compound & symmetry & system & experiment & theory & remark & result \\
\hline
(010)-oriented intermetallic SrCu$_{2}$In$_{5}$ surface & C2/m & slab thickness = 7.8 Å & - & HSE12 & - & work function 4.02 eV \\
Hg$_{2}$Mg$_{2}$Zn$_{2}$SSe$_{5}$ & Cm & - & - & PET-OMAD-S (machine-learned potential) & - & volume 25.1 Å³ per atom \\
lanthanum cobalt palladium germanide (La$_{2}$CoPd$_{3}$Ge$_{4}$) & P4mm & lanthanum-site calcium (Ca$_\text{La}$) (18-fold site), 1/8 substitution & - & r²SCAN & - & substitution energy 0.93 eV \\
iridium gallium germanide (IrGaGe$_{2}$) & Cmcm & (110) surface, slab thickness = 10.7 Å & - & OFR2 & - & work function 4.41 eV \\
intermetallic Sr$_{2}$Ir$_{3}$AgSn$_{4}$ & P-4m2 & silver-site cadmium (Cd$_\text{Ag}$), 1/4 substitution & - & HSE & - & density of states within about 0.4 eV of the Fermi level 0.504 states/eV per atom \\
intermetallic TiAg & - & (101) thin film, ca. 14 Å thick, outermost silver exchanged for gold & - & DFT-LDA & - & work function 4.71 eV \\
intermetallic NiSn & P6$_{3}$/mmc & - & NiSn (phase not stated): formation enthalpy = -62.7 kJ/mol (298 K) & r2SCAN-L & doubtful: it includes the strain energy of another functional's geometry & formation energy -0.22 eV per atom \\
calcium tin oxide (Ca$_{2}$SnO$_{4}$) & Pbam & tin-site gallium (Ga$_\text{Sn}$), 1/8 substitution & undoped Ca2SnO4 (Pbam): band gap = 5.05 eV & r2SCANh & - & calculated widest gap near the Fermi level 3.844 eV; net spin moment of the cell 1 μB; largest spin moment on one atom 0.132 μB \\
intermetallic Zn$_{2}$In$_{3}$ & - & (100) thin film, ca. 11 Å thick, outermost indium exchanged for aluminum & - & DFT-LDA & doubtful & density of states within about 0.2 eV of the Fermi level 0.487 states/eV per atom \\
intermetallic Nb$_{5}$Mn$_{4}$Ru & P4/mmm & - & - & r²SCAN & - & volume 14.5 Å³ per atom \\
potassium technetium chloride (K$_{2}$TcCl$_{6}$) & - & (111) thin film, ca. 11 Å thick, outermost potassium exchanged for rubidium & - & DFT-LDA & - & density of states within about 0.2 eV of the Fermi level 1.277 states/eV per atom \\
calcium iridium nickel oxide (Ca$_{2}$IrNiO$_{6}$) & C2/m & iridium-site ruthenium (Ru$_\text{Ir}$), 1/4 substitution & - & r²SCAN & - & net spin moment of the cell 19 μB; largest spin moment on one atom 1.754 μB \\
Hf$_{2}$Sn$_{3}$S$_{9}$Se & Cm & 2D form, 2-layer slab & - & HSE06+D3(BJ) & - & electron affinity 5.13 eV \\
(110)-oriented ordered Cd$_{0.5}$Zn$_{0.5}$S surface & Pmc2$_{1}$ & slab thickness = 10.2 Å & - & DFT-LDA & - & ionization potential 6.19 eV \\
ordered SnSe$_{1.5}$Te$_{0.5}$ & Pm & - & - & mBEEF & - & calculated smallest direct gap 0.423 eV \\
In6GaP4As3 & P1 & - & - & r²SCAN & - & lattice constant a 4.184 Å; lattice constant b 5.927 Å; lattice constant c 15.13 Å \\
(11-20)-oriented ordered GeSe$_{0.5}$Te$_{0.5}$ surface & R3m & slab thickness = 8.2 Å & - & BLYP & - & electron affinity 3.78 eV \\
bismuth telluride (Bi$_{2}$Te$_{3}$) & R3m & 2D form, 2-layer slab & - & r2SCAN+D3(BJ) & - & cleavage energy 0.31 J/m² \\
(110)-oriented Sc$_{8}$C$_{2}$O surface & C2/m & slab thickness = 11.2 Å & - & GGA-PBEsol & - & work function 3.05 eV \\
FrNbF6 & R-3 & (11-20) surface, 8.1 Å film & - & HSE & - & ionization potential 11.14 eV \\
iron silicide (Fe$_{15}$Si) & Pm-3m & neutral vacancy on the iron sublattice (V$_\text{Fe}$) (site 1 of 4), calculated in a cell of 32 atoms & - & r²SCAN & - & density of states within about 0.4 eV of the Fermi level 0.631 states/eV per atom; spin polarisation near the Fermi level -46.15 %; net spin moment of the cell 74.97 μB; largest spin moment on one atom 2.818 μB \\
rubidium yttrium scandium sulfide (Rb$_{2}$YScS$_{4}$) & - & (11-20) thin film, ca. 8 Å thick, outermost rubidium exchanged for sodium & - & r²SCAN & - & electron affinity 1.94 eV \\
In$_{5}$Ga$_{2}$PSb$_{6}$ & R3m & indium-site tin (Sn$_\text{In}$) (site 4 of 5), 20% Sn doping & - & GGA-PBEsol & doubtful & net spin moment of the cell 0.097 μB; largest spin moment on one atom 0.036 μB \\
yttrium molybdenum oxide (Y$_{3}$MoO$_{6}$) & R-3 & - & - & PET-OMat-S (machine-learned potential) & - & elastic constant C44 58.90 GPa; Poisson's ratio (Hill average) 0.320 \\
barium copper silicide (Ba$_{3}$Cu$_{2}$Si$_{4}$) & C2/m & (001) surface, slab thickness = 8.7 Å & - & HISS+SOC & - & density of states within about 0.2 eV of the Fermi level 0.613 states/eV per atom \\
Ag2HgSnS3Se & Cm & P substituting for S (site 1 of 2), 1 in 12 & - & r²SCAN & - & lattice constant a 8.322 Å; lattice constant b 8.090 Å; lattice constant c 7.326 Å; mean distance from the doped site to its 4 nearest neighbours 2.442 Å; change in volume per atom -0.154 % \\
AgBaAsTe3 & P21/m & - & - & GGA-PBEsol & without LO-TO splitting & highest zone-center phonon frequency 173 cm⁻¹ \\
6H-PbI$_{2}$ & - & - & PbI2 (P-3m1): formation enthalpy = -175.5 kJ/mol (standard enthalpy quoted from a thermochemical table) & rev-vdW-DF2 & - & formation energy -0.94 eV per atom \\
AuGa & Pnma & - & - & GGA-PBEsol & - & density of states within about 0.4 eV of the Fermi level 0.264 states/eV per atom \\
(100)-oriented Ba$_{2}$MgB$_{2}$S$_{6}$ surface & C2/m & slab thickness = 9.9 Å & - & HSE & - & mean distance to the nearest neighbour 2.130 Å; distance between the film's outermost nuclei 9.735 Å; shortest distance between two atoms 1.768 Å \\
aluminum hafnium zirconium carbide (Al$_{4}$HfZr$_{2}$C$_{6}$) & R-3m & - & - & GGA-PBEsol & - & density of states within about 0.4 eV of the Fermi level 0.164 states/eV per atom; shear modulus (Hill average) 137.0 GPa; Young's modulus (Hill average) 334.8 GPa; elastic constant C11 394.7 GPa; elastic constant C12 130.7 GPa; elastic constant C13 91.50 GPa \\
Pt$_{3}$TiTeSe$_{7}$ & Cm & 2D form, 1 monolayer & - & rVV10 & doubtful & electron affinity 5.19 eV \\